Computed values

Calculations on SnGe4Te5 (I4/mmm, no. 139) with HSE06 yield a calculated lowest direct band-gap energy E_dir of 0.327 eV.
Calculations on GaAlAsSb (P3m1) (+3.6% uniaxial strain along [1-100]) with PBE+D3 yield a cell volume per atom of 27.2 Å3/atom.
When unstrained LiCoF4 (P21/c) is measured, the volume is 10.65 Å³/atom (diffraction). With SevenNet-l3i5 (machine-learned potential), we obtain for LiCoF4 (P21/c) (+1% uniaxial strain along [010]) a cell volume per atom of 11.4 Å3/atom.
With RPBE, we obtain for MnSe (manganese selenide) (P63/mmc, no. 194) (remark: not the ground state) a DOS within ~0.2 eV of EF of 0.713 states/eV per atom, an average vF of 4.050 10⁵ m/s, a spin polarization P close to the Fermi level of -3.04 % and a largest single-site spin moment (m_max) of 3.611 μ_B.
Calculations on GeBiSb3Te7 (P3m1, no. 156) with LDA (remark: doubtful: it includes the strain energy of another functional's geometry) yield a heat of formation of -0.11 eV/atom.
With PBE, we obtain for ScTi4TaGa8 (C2/m, no. 12) a heat of formation of -0.41 eV/atom.
Experiment gives MgTa2O6 (P42/mnm) a volume of 11.38 Å³/atom (diffraction). With PBE, we obtain for trirutile-type magnesium tantalate a cell volume per atom of 11.6 Å3/atom.
With RPBE, we obtain for TiTaSi4 (F222, no. 22) a DOS within ~0.2 eV of EF of 0.262 states/eV per atom.
Calculations on a sheet of RuTiCl6 with AM05 yield an ionisation energy of 5.65 eV.
With PBEsol, we obtain for CoCu (P4/nmm) a ρ_calc of 9.353 g cm⁻³, a nearest-neighbor distance averaged over all atoms of 2.432 angstrom, a lattice constant a of 2.502 angstrom, a lattice constant c of 6.947 angstrom and an average Cu-site bond length (12 nearest neighbors) of 2.514 angstrom.
With PET-OMat-S (machine-learned potential), we obtain for Sc2GaN3 (I4/mmm) a VRH shear modulus G of 129.9 GPa, a Hill Young's modulus EH of 316.9 GPa, an elastic stiffness constant C11 of 375.2 GPa, an elastic stiffness constant C12 of 49.96 GPa, an elastic stiffness constant C13 of 131.4 GPa and an elastic stiffness constant C33 of 322.7 GPa.
With PBEsol, we obtain for InGaZnO4 (IGZO) (R3m, no. 160) (+1.2% isotropic strain within the (0001) plane) an E_strained − E_unstrained of 2.522 meV atom⁻¹ and an avg. in-plane stress (+ = tension) of 3.001 GPa.
With PBE, we obtain for Sc3Fe2Ge3 (Cmcm) a cell volume per atom of 16.7 Å3/atom.
Calculations on ScAu2 (I4/mmm, no. 139) (in the unit cell of ScCu2) with PBEsol yield a nearest-neighbor distance averaged over all atoms of 2.669 angstrom and an average Au-site bond length (14 nearest neighbors) of 2.857 angstrom.
With r2SCAN, we obtain for SbPbS2 (P63/mmc) a heat of formation of -0.11 eV/atom.
Calculations on Be2MnCo (Fm-3m, no. 225) with r²SCAN+rVV10 yield a magnetic moment per atom of 0.84 μ_B/atom.
Calculations on Ta2Mo2Ge3Si5 (Amm2, no. 38) with RPBE yield a DOS within ~0.4 eV of EF of 0.288 states/eV per atom.
Calculations on TiSiO4 (F-43m) with PBE (remark: doubtful) yield a directionally averaged hole effective mass (harmonic mean) of 1.673 m_e.
With PBEsol, we obtain for InAlP2 (P3m1) (remark: without LO-TO splitting) a highest phonon wavenumber at q = 0 (without LO–TO splitting) of 410 cm⁻¹.
With PBEsol, we obtain for SiO2 (silica) (C2, no. 5) (+1.5% isotropic strain within the (001) plane) (remark: doubtful) a directionally averaged hole effective mass (harmonic mean) of 4.589 m_e.
With LDA, we obtain for AlBN2 (Pmma, no. 51) (at p = 4.5 GPa) a directionally averaged hole effective mass (harmonic mean) of 1.416 m_e.
Calculations on Ti3MoN2 (Imm2, no. 44) (uniaxially strained by -0.75% along [010]) with PBEsol yield a DOS within ~0.2 eV of EF of 0.683 states/eV per atom, an E_strained − E_unstrained of 0.701 meV atom⁻¹ and a uniaxial stress (tension positive) of -2.367 GPa.
With PBE+D3(BJ), we obtain for NbMo2VS8 (P-6m2) a DOS within ~0.4 eV of EF of 0.319 states/eV per atom, a spin polarization P close to the Fermi level of -14.63 % and a largest single-site spin moment (m_max) of 0.754 μ_B.
With AM05, we obtain for Co3NiSi4 (R3, no. 146) (uniaxially strained by +1.2% along [0001]) a calculated bandgap energy of 0.00 eV.